First-principles data

At the DFT-PBEsol level, a neutral As-on-Sb antisite in In4PAsSb2 [I-42m] (32-atom cell, from the pure elements) shows a formation enthalpy of -0.31 eV. At the DFT-PBEsol level, Cu substituting for Ni in UNi2P2 [I4/mmm] (1 in 10) (remark: doubtful) shows a D(E) averaged from about 0.4 eV below to about 0.4 eV above E_F of 1.300 states/eV per atom, a M_tot per cell of 7.558 μB and a largest local spin magnetic moment μ_spin of 1.288 μB. According to HSE12s, a (11-20)-oriented In₃Al₂PSb₄ surface [R3m, #160] (4.4 Å film) has a theoretical E_g^dir of 2.056 eV. At the DFT-r2SCAN level, a neutral Ti vacancy (site 1 of 2) in HfNb2Ti3C6 [C2/m] (36-atom cell) shows a D(E) averaged from about 0.4 eV below to about 0.4 eV above E_F of 0.239 states/eV per atom. According to DFT-r2SCAN, a (11-20)-oriented Fe₆Co surface [R-3, #148] (15.7 Å film) has a magnetization M of 2.54 μB per atom. At the DFT-r2SCAN level, Y3LaO6 [R-3] shows an average electron effective mass of 0.49 mₑ. At the PBEsol+DMFT level, the (010) surface of Ag2CrGaF8 [Cmmm] (7.6 Å film) shows a maximum PM-phase persistent d-shell moment of 2.942 μB and a largest unscreened (instantaneous) d-shell local moment of 3.022 μB. According to DFT-r2SCAN, a (100)-oriented ScPd₂Cu surface [I4/mmm, #139] (8.0 Å film) has a γ_surf of 1.73 J m⁻². At the PBEsol+DMFT level, Zn substituting for Co in inverse Heusler Mn2CoGe [F-43m] (25% Zn) shows a maximum PM-phase persistent d-shell moment of 2.798 μB and a largest unscreened (instantaneous) d-shell local moment of 3.115 μB. According to DFT-r2SCAN, the (10-10) surface of Sc3Pt2 [P-3m1] (7.9 Å film) has a γ_surf of 1.78 J m⁻². At the r2SCAN+D3(BJ)-ATM level, an iridium atom occupying a palladium lattice site in ZrPd₂O₆ [P-31m, #162] (1 in 6) shows an energy of substitution of -0.74 eV. At the DFT-r2SCAN level, Sc₂CuAl [P4/mmm, #123] shows a D(E) averaged from about 0.4 eV below to about 0.4 eV above E_F of 0.637 states/eV per atom. At the DFT-PBEsol level, HfSiTe [P4/nmm, #129] shows an average volume per atom of 20.9 Å³/atom. Experiment gives it a volume of 21.84 Å³/atom (diffraction). According to DFT-r2SCAN, RhPd₅ [Cmmm, #65] has an average volume per atom of 14.7 Å³/atom. According to DFT-r2SCAN, Rb₂PbSnGeSe₄ [Cm, #8] (remark: doubtful: two programs disagree under PBEsol) has a reciprocal of the direction-averaged inverse hole effective mass of 0.518 mₑ. At the SOGGA level, the (010) surface of SrCa5O6 [C2/m] (15.4 Å film) shows an E_vac − E_CBM of 1.41 eV. At the DFT-HSE06 level, a (100)-oriented NbNiAs surface [Pnma, #62] (9.4 Å film) shows a work function Φ of 5.04 eV. At the rev-vdW-DF2 level, a neutral H interstitial in orthorhombic Sr2Si [Pnma] (24-atom cell, Sr-rich) shows a formation enthalpy of 0.15 eV. According to DFT-HSE06, neutral antisite gold on the ruthenium sublattice in Nb₆RuAu [Pm-3, #200] (32-atom cell, from the pure elements) (remark: doubtful: it includes the strain energy of another functional's geometry) has a formation enthalpy of 0.82 eV. At the DFT-HSE06 level, a sheet of Pb2CdO2Cl2 [C2/m] (1 layer) shows a theoretical E_g of 4.23 eV. At the r2SCAN+rVV10 level, Mn substituting for Ga in zinc-blende GaN [F-43m] (1 in 16) shows a M_tot per cell of 4 μB and a largest local spin magnetic moment μ_spin of 3.457 μB. At the r2SCAN+D3(BJ)-ATM level, a bismuth atom occupying a tellurium lattice site in CsLaTe₂ [R-3m, #166] (1 in 14) shows an energy of substitution of 2.81 eV. According to DFT-r2SCAN, a (100)-oriented Pd₃AuIn surface [Cmcm, #63] (9.2 Å film) has a D(E) averaged from about 0.2 eV below to about 0.2 eV above E_F of 0.494 states/eV per atom. At the DFT-HSE06 level, a phosphorus atom occupying a tellurium lattice site (5-fold site) in Ba₂SnTe₃ [P-1, #2] (1 in 18) shows a theoretical largest gap near E_F of 1.299 eV, a theoretical E_LUMO − E_HOMO of 0.762 eV, a M_tot per cell of 1 μB and a largest local spin magnetic moment μ_spin of 0.158 μB. At the r2SCAN+rVV10 level, Ti₂FeIr₂CuAl₂ [P-4m2, #115] shows a D(E) averaged from about 0.4 eV below to about 0.4 eV above E_F of 0.392 states/eV per atom. At the vdW-DF-C09 level, a neutral vacant antimony site in Rh₄Sn₃Sb [Pm, #6] (32-atom cell) shows a D(E) averaged from about 0.4 eV below to about 0.4 eV above E_F of 0.471 states/eV per atom. At the DFT-r2SCAN level, the (10-11) surface of Pd2CuSn4 [R-3m] (7.4 Å film) shows a ⟨d_NN⟩ of 2.658 angstrom, a slab thickness between the outermost nuclei of 5.617 angstrom and a shortest interatomic contact of 2.591 angstrom. At the MACE-MPA-0 (machine-learned potential) level, an antimony atom occupying a sulfur lattice site in Ba₃Cr₂S₆ [R-3c, #167] (1 in 24) (remark: not the ground state) shows an energy of substitution of 2.60 eV. According to OFR2, In₄SiGeO₂ [C2, #5] (remark: doubtful: the average over energy may be far from the value at the Fermi level itself, and can even change the other way) has a D(E) averaged from about 0.4 eV below to about 0.4 eV above E_F of 0.142 states/eV per atom. At the DFT-HSE06 level, a neutral vacant lanthanum site in LaYBC₂ [I4mm, #107] (25-atom cell) shows a D(E) averaged from about 0.4 eV below to about 0.4 eV above E_F of 0.187 states/eV per atom. At the r2SCAN+rVV10 level, Sn₂PtS₆ [C2/m, #12] (remark: doubtful: it includes the strain energy of another functional's geometry) shows a formation enthalpy of -0.59 eV/atom. At the PBEsol+DMFT level, neutral antisite nitrogen on the zinc sublattice in Mn₆ZnGeN₂ [P4/mmm, #123] (40-atom cell) shows a maximum PM-phase persistent d-shell moment of 3.445 μB and a largest unscreened (instantaneous) d-shell local moment of 3.658 μB.